Simulation summary

TaFe7C (No. 65), (110)-oriented surface by r²SCAN => surface energy 2.40 J m⁻²
La4Sb3As (Pm-3m), (210) surface by r²SCAN+rVV10 => surface energy 0.97 J m⁻²
Ca2YFe6As6 (I4/mmm) by r²SCAN => total magnetic moment per atom 0.00 μB per atom
V2SF4 (No. 129) by r²SCAN+U => total magnetic moment per atom 0.00 μB per atom
ordered Sr0.5Ca0.5AgBi (No. 11) by r²SCAN+rVV10 => D_calc 7.57 g/cm3, energy relative to the most stable decomposition products 10 meV atom⁻¹, cohesive energy 3.26 eV atom⁻¹, D(E_F) 0.01 per eV per atom
AgMn2InTe4 (I-42m) by r²SCAN+rVV10 => elastic shear modulus 12 GPa, Young's modulus (Y) 34 GPa
Li4InO2 (No. 166) by r²SCAN+rVV10 => D_calc 3.63 g/cm3, energy relative to the most stable decomposition products 134 meV atom⁻¹, cohesive energy 3.70 eV atom⁻¹, D(E_F) 0.11 per eV per atom
high-temperature clinoenstatite (MgSiO3) by r²SCAN => D_calc 3.10 g/cm3, energy relative to the most stable decomposition products 7 meV atom⁻¹, cohesive energy 6.04 eV atom⁻¹ [measured: MgSiO3 (enstatite, Pbca): density 3.2 g/cm³ (298 K)]
Cu2AuSn (No. 59), (100)-oriented surface by GGA-PBEsol => vacuum work function 4.49 eV
CsFeO2 (No. 14) by r²SCAN+U => formation energy per atom -1.71 eV atom⁻¹
Co2IrSn (No. 216) by r²SCAN => volume per atom 14.2 A^3/atom
Ba3NiPd5 (No. 44) by GGA-PBEsol => total magnetic moment per atom 0.00 μB per atom
SrY2BiSe6 (P2/m) by r²SCAN => volume per atom 31.0 A^3/atom
Cs2Mg3Te4 (No. 72), gap: G0W0, wavelength: 589, thickness: 500 by r²SCAN+rVV10 with independent particles and G0W0's gap, where absorption reaches 1 per μm (remark: 0.38 eV above the gap) => absorption onset (α = 1 μm⁻¹) 4.66 eV
Mg4Mo2O9 (C2/c) by r²SCAN+U => altermagnetic (AM) stabilisation energy ΔE = min(E_non-AM) − min(E_AM) -5.6 meV per magnetic atom
rhombohedral FeF3 (No. 167) by HSE06 => HSE06-calculated average altermagnetic (AM) splitting of opposite-spin bands 0.011 eV
MgInSiN3 (No. 169) by r²SCAN => volume per atom 12.0 A^3/atom
MnCoRhAs (No. 216) by r²SCAN => D_calc 9.14 g/cm3, energy relative to the most stable decomposition products 102 meV atom⁻¹, cohesive energy 4.35 eV atom⁻¹, D(E_F) 0.25 per eV per atom
Mn7Co9B4 (No. 65) by r²SCAN => calculated VBM–CBM gap 0.00 eV
Sr2AlS3 (No. 13) by r²SCAN => volume per atom 26.3 A^3/atom
BaCl2 (No. 166), (02-21)-oriented surface by r²SCAN+rVV10 => surface energy 0.23 J m⁻²
Zn2Al2PN5 (No. 7) by r²SCAN+rVV10 => formation energy per atom -1.06 eV atom⁻¹
GaSe (No. 14) by QSGW with the vertex => fundamental gap from vertex-corrected quasiparticle self-consistent GW 2.37 eV, minimum direct band gap from QSGW with vertex corrections 2.49 eV [measured: GaSe (2H epsilon layered hexagonal, P-6m2): smallest direct gap 2.02 eV (300 K, optical absorption); GaSe (phase not stated): band gap 2.05 eV (298 K)]
Ba2Ni2O5 (R-3m) by HSE06 => total magnetic moment per atom 0.00 μB per atom